| formula | space group | system | theory | remark | result | experiment |
|---|---|---|---|---|---|---|
| Ti2Ag | I4/mmm | -2% strain applied along the [100] axis | EAM (force field) | - | lowest optical-branch frequency at the BZ center (negative for an imaginary mode) 107.7 cm^-1 | - |
| AuB4 | R-3m | - | HISS+SOC | - | calculated band gap 0.0 eV | - |
| Al5P3AsSb | R3m | - | r²SCAN | - | harmonic mean of the directional hole effective masses 0.294 m₀ | - |
| BaAgBiSeS2 | Pm | - | MACE-MPA-0+D3(BJ) (machine-learned potential) | - | heat of formation -1.0 eV/atom | - |
| zinc-blende ZnS | F-43m | - | BLYP+D3(BJ) | without LO-TO splitting | maximum zone-center phonon frequency (no LO-TO splitting) 279 cm^-1 | highest zone-centre phonon = 276.9 cm⁻¹ (inelastic neutron scattering at room temperature) |
| Au2CdPbS2Se2 | Fmm2 | - | AM05 | - | heat of formation -0.1 eV/atom | - |
| BaSrZn4O6 | C2/m | - | PBEsol | - | orientationally averaged electronic relative permittivity εr,∞ 4.767; direction-averaged n(0) 2.183 | - |
| NaRhS2 | P-3m1 | uniaxial ε_[11-20] = +2%, ε⊥ = 0 | r²SCAN+D3(BJ)-ATM | - | strain energy 3.541 meV atom⁻¹; σ (uniaxial, tension positive) 3.206 GPa | - |
| ordered Sr0.5Ca0.5O | P4/mmm | with the lattice vectors of CaCdO2 | r²SCAN | without LO-TO splitting | maximum zone-center phonon frequency (no LO-TO splitting) 473 cm^-1 | - |
| BeZn3S4 | P-43m | - | PBEsol | - | harmonic mean of the directional hole effective masses 0.453 m₀; arithmetic mean of the Voigt and Reuss shear moduli 40.47 GPa; isotropic Young's modulus in the Voigt–Reuss–Hill (VRH) scheme 104.5 GPa; maximum zone-centre vibrational frequency of the computational cell 506.9 cm^-1; ΔH_mix relative to ZnS (F-43m) and BeS (F-43m) 17.95 meV atom⁻¹; Poisson's ratio (Voigt–Reuss–Hill average) 0.291 | - |
| stannite Cu2HgSnS4 | - | uniaxial ε_[110] = +2%, ε⊥ = 0 | r²SCAN+SOC | - | strain energy 3.007 meV atom⁻¹; σ (uniaxial, tension positive) 2.239 GPa | - |
| Mg2TiAl | P4/mmm | - | r²SCAN | - | phonon-induced electrical resistivity parallel to the basal plane at 300 K 13.01 μΩ-cm; e-ph resistivity at 300 K (I ∥ c) 19.70 μΩ-cm; λ 0.163; electron mean free path at 300 K 11.81 nm | - |